DFT results

- ringwoodite (magnesium orthosilicate), (110) in-plane biaxial strain of +3%: SCAN+rVV10 energy relative to the unstrained cell 20.97 meV/atom, mean in-plane stress, positive in tension 11.91 GPa
- Sb3AlN3As (space group Pm): HSE06 energy of formation 0.12 eV/atom
- Mo3Ti3Ge2Si (space group P-62m), -1% uniaxial deformation along [0001]: HSE06 density of states within about 0.2 eV of the Fermi level 0.507 states/eV per atom, energy relative to the unstrained cell 1.178 meV/atom, uniaxial stress, positive in tension -2.466 GPa
- Au2PtLa (space group I4/mmm): PBEsol density of states within about 0.2 eV of the Fermi level 0.414 states/eV per atom, mean Fermi velocity 5.068 10⁵ m/s, elastic constant C11 137.9 GPa, elastic constant C12 124.3 GPa, elastic constant C13 110.7 GPa, elastic constant C33 156.1 GPa
- In2Ti2O7 (space group C2/m), -3% biaxial strain in the (001) plane: PBEsol energy relative to the unstrained cell 16.54 meV/atom, mean in-plane stress, positive in tension -6.599 GPa
- SnPb4Te5 (space group Immm): HSE06 calculated smallest direct gap 0.893 eV; vs observed: Pb0.8Sn0.2Te (alloy, Fm-3m): band gap = 0.21 eV (300 K, p-type, near-surface region, from extrapolation of capacitance curve, electrolyte capacitance-voltage)
- AgLi3Br3I (space group Cm): HSE06 energy of formation -1.37 eV/atom
- IrRuGeSi (space group Cmmm): r2SCAN lattice constant a 5.792 Å, lattice constant b 12.78 Å, lattice constant c 2.921 Å, density 12.10 g/cm³, mean distance to the nearest neighbour 2.537 Å
- LaN2 (space group C2/c): SevenNet-0 (machine-learned potential) lowest optical phonon at the zone centre (negative if imaginary) 59.84 cm⁻¹
- 2H-niobium disulphide, +3% uniaxial deformation along [11-20]: revTPSS density of states within about 0.2 eV of the Fermi level 0.920 states/eV per atom
- Zn2Hg2CdSe5 (space group I-4m2), (001) in-plane biaxial strain of +2%: PBEsol lowest optical phonon at the zone centre (negative if imaginary) 23.88 cm⁻¹
- InOsOCl4 (space group C2/m): rVV10 (remark: without LO-TO splitting) top optical phonon 780 cm-1
- In3AsSb2 (space group P3m1): r2SCAN (remark: without LO-TO splitting) top optical phonon 206 cm-1
- Mo2Ru3Ni (space group P-6m2), +4.5% shear strain between [11-20] and [1-100]: SevenNet-l3i5 (machine-learned potential) (remark: without LO-TO splitting) top optical phonon 238 cm-1
- CuMoFr2I6 (space group Fm-3m), at 1 gigapascals: r²SCAN+rVV10 (remark: not the ground state) net moment 0.30 μB/atom
- SnHfO3 (space group R3m): revTPSS calculated band gap 2.75 eV
- AlN (space group Fm-3m): AFQMC volume 8.3 Å³/atom; vs observed: AlN (P63mc): volume = 10.43 Å³/atom (diffraction)
- SO3 (space group P21/c): PBE0-1/3 calculated smallest direct gap 9.323 eV
- Cd3Te2Cl2 (space group I2_13): PET-MAD-S 1.6 (machine-learned potential) shear modulus (Hill average) 6.98 GPa, Young's modulus (Hill average) 17.95 GPa, elastic constant C11 20.73 GPa, elastic constant C12 10.65 GPa, elastic constant C44 8.68 GPa, Poisson's ratio (Hill average) 0.286
- SrRaSeTe (space group R3m): PET-MAD-S 1.6 (machine-learned potential) (remark: without LO-TO splitting) top optical phonon 132 cm-1
- BeCdHgZnS4 (space group Pm): GW (G0W0 from r²SCAN) calculated smallest direct gap 2.499 eV
- TiRu2HfO8 (space group Cmm2): LDA energy of formation -2.45 eV/atom
- AgPd3Hf2 (space group P4mm): HSE06 volume 17.3 Å³/atom
- GeBi2S2Te2 (space group R3m): optB88-vdW lowest optical phonon at the zone centre (negative if imaginary) 31.21 cm⁻¹